Calculated properties

[HSE06] ordered Ti0.75Zr0.25 (space group Cmmm, No. 65): DOS within ~0.2 eV of E_F = 1.154 states/eV per atom, mean Fermi velocity ⟨v_F⟩ = 4.040 10⁵ m/s
[MACE-MPA-0 (machine-learned potential)] Ag2SiS3 (space group Cmc21, No. 36): polycrystalline shear modulus in the Voigt-Reuss-Hill approximation = 13.26 GPa, VRH-averaged elastic modulus E = 36.56 GPa, polycrystalline Poisson's ratio ν (Hill average) = 0.378, longitudinal wave speed c_L in a polycrystal = 3.987 km s⁻¹, v_t (polycrystal) = 1.764 km s⁻¹, Debye temperature from elastic constants = 211.3 K
[DD-r2SCANH] SiBr2Cl (space group C2/m, No. 12), at 0.5 GPa: computed direct band gap = 7.155 eV
[LDA] LaYTl2S4 (space group P2/m), +1.6% biaxial strain in the (001) plane: computed E_g = 1.55 eV
[r²SCAN] SrGaP (space group P4/nmm, No. 129), on the lattice of SrSnP: frequency of the lowest Γ-point optical mode (negative values denote imaginary frequencies) = -62.61 1/cm
[PBEsol] CuAu-ordered CuInS2 (space group P-4m2, No. 115): frequency of the lowest Γ-point optical mode (negative values denote imaginary frequencies) = 65.32 1/cm, lattice thermal conductivity at 300 K, averaged over x, y and z = 12.84 W m⁻¹ K⁻¹, lattice thermal conductivity κ_⊥ (normal to c) at 300 K = 14.03 W m⁻¹ K⁻¹, c-axis lattice thermal conductivity at 300 K = 10.47 W m⁻¹ K⁻¹, average κ_L at 300 K (isotopically pure) = 12.94 W m⁻¹ K⁻¹; vs expt.: CuInS2 (chalcopyrite, I-42d): thermal conductivity = 0.037 W/(cm K)
[r2SCAN+rVV10] YPt2NiB (space group P4/mmm, No. 123): volume per atom = 14.8 Å³ per atom
[PBEsol] Sc2GeSi2 (space group P4/mbm) (remark: doubtful): DOS within ~0.2 eV of E_F = 0.421 states/eV per atom
[r2SCAN+D3(BJ)-ATM] RbCdInBr6 (space group P312, No. 149) (remark: without LO-TO splitting): highest optical phonon frequency at Γ = 188 1/cm
[WC] RbNaLiP (space group R3m, No. 160) (remark: doubtful: the gap is so narrow that the bands may be crossed or inverted): computed E_g = 0.04 eV
[mTASK] Gd2Si2O7 (space group C2/m), +1.5% biaxial strain in the (100) plane: maximum local spin moment = 6.778 μB
[r2SCAN+D4] ordered In0.5AlGa0.5PBi (space group Amm2, No. 38) (remark: doubtful: it includes the strain energy of another functional's geometry): alloy formation enthalpy from the Amm2 parent compounds InGa3P2Bi2 and InAl3P2Bi2 = 1.552 meV/atom
[PET-MAD-S 1.6 (machine-learned potential)] CaPtH2 (space group R-3m, No. 166): c44 = 17.52 GPa, polycrystalline Poisson's ratio ν (Hill average) = 0.336, longitudinal wave speed c_L in a polycrystal = 3.455 km s⁻¹, v_t (polycrystal) = 1.716 km s⁻¹, Debye temperature from elastic constants = 237.5 K
[HSE06] Ca3NP (space group P63/mmc, No. 194) (remark: without LO-TO splitting): highest optical phonon frequency at Γ = 655 1/cm
[HSE06] Ac4SeS3Cl4 (space group P-43m, No. 215) (remark: doubtful: it includes the strain energy of another functional's geometry): alloy formation enthalpy from the F-43m parent compounds AcSCl and AcSeCl = 2.626 meV/atom
[r²SCAN] Sr2Mg2Zn3AgSi4 (space group Cm, No. 8): DOS within ~0.4 eV of E_F = 0.230 states/eV per atom
[PET-OMat-S (machine-learned potential)] LaOsSi3 (space group I4mm, No. 107), on the lattice of LaFeSi3: frequency of the lowest Γ-point optical mode (negative values denote imaginary frequencies) = 125.3 1/cm
[r²SCAN] InScAl3N5 (space group R3m), -1.2% uniaxial strain along [0001]: frequency of the lowest Γ-point optical mode (negative values denote imaginary frequencies) = 70.35 1/cm, orientationally averaged electronic relative permittivity ε_r,∞ = 5.224, n_avg (long-wavelength limit, mean over directions) = 2.286, birefringence Δn (n_e − n_o) = -0.044
[PET-OMAD-S+D3(BJ) (machine-learned potential)] Ca4P2ClBr (space group P2/m) (remark: without LO-TO splitting): highest optical phonon frequency at Γ = 309 1/cm
[vdW-DF-cx] orthorhombic RuB2, -1% biaxial strain in the (100) plane: computed E_g = 0.00 eV; vs expt.: unstrained RuB2 (orthorhombic layered, puckered boron honeycomb, Pmmn): band gap = 0 eV (metallic, no gap)
[PBEsol] wurtzite ZnO (space group P63mc, No. 186), -2.4% biaxial strain in the (10-10) plane: ΔE vs. the undeformed cell = 7.630 meV/atom, average of the two in-plane principal stresses (tension taken as positive) = -4.249 GPa
[r²SCAN] Bi2O2S (space group P-3m1, No. 164), +2% biaxial strain in the (0001) plane: volume per atom = 18.9 Å³ per atom
[PBEsol] Mg3Ga2O6 (space group R3m, No. 160), -2.4% biaxial strain in the (0001) plane: volume per atom = 10.8 Å³ per atom
[optB86b-vdW] InZn2 (space group I4/mmm, No. 139) (remark: doubtful: it includes the strain energy of another functional's geometry): formation energy per atom = 0.11 eV atom⁻¹